Computed values

compound  space group  case  theory  remark  result  lab value
In2CuGa3O6  C2/m, no. 12  (001) biaxial strain, ε_∥ = +3%, ε_⊥ = 0  r2SCAN+SOC  -  near-Fermi-level density of states (DOS, window half-width ≈ 0.4 eV) 0.203 states/eV per atom  -
Li3NbO4  I4/mmm  +0.75% biaxial strain in the (110) plane  PET-OMat-S+D3(BJ) (machine-learned potential)  -  atomic volume 9.0 Å³/atom  unstrained Li3NbO4 (C2/m): volume = 9.48 Å³/atom (300 K, diffraction)
Ca2TeH2  I4/mmm, no. 139  -  PBEsol  -  average electron effective mass 0.41 m₀  -
LuCoIrGe2  I-4m2  -0.75% biaxial strain in the (001) plane  r2SCAN+SOC  -  near-Fermi-level density of states (DOS, window half-width ≈ 0.2 eV) 0.349 states/eV per atom; energy relative to the unstrained structure 1.534 meV atom⁻¹; average in-plane normal stress (+ tensile, − compressive) -2.092 GPa  -
Ga4N3As  Cm, no. 8  -  vdW-DF3-opt2  -  atomic volume 14.1 Å³/atom  -
InScO3  R3c  on the lattice of YScO3  r2SCAN  -  nearest-neighbor distance averaged over all atoms 2.127 Å; In-site bond length averaged over the 6 nearest neighbours 2.237 Å  -
delafossite AgAlO2  R-3m  +0.8% biaxial strain in the (0001) plane  r2SCAN0  -  calculated bandgap energy 3.88 eV  unstrained AgAlO2 (3-layer polytype, R-3m): band gap = 3.2 eV (powder, diffuse reflectance)
Cd2Hg4Se3S3  P1, no. 1  -  MACE-MPA-0+D3(BJ) (machine-learned potential)  -  E_f -0.34 eV per atom  -
Cu2PtIn  I4/mmm  on the lattice of Rh2PtIn  HSE06  -  calculated bandgap energy 0.00 eV  -
GaAlTeS  P3m1, no. 156  -  r2SCAN+D3(BJ)  -  atomic volume 26.0 Å³/atom  -
Y2SSe2  Immm, no. 71  lattice fixed to that of Sc2SSe2  PBEsol  doubtful: the gap is so narrow that the bands may be crossed or inverted  calculated bandgap energy 0.04 eV  -
orthorhombic SrZrO3  Pnma, no. 62  (001)-plane biaxial strain: -1%  optB88-vdW  -  calculated lowest direct bandgap 3.845 eV  -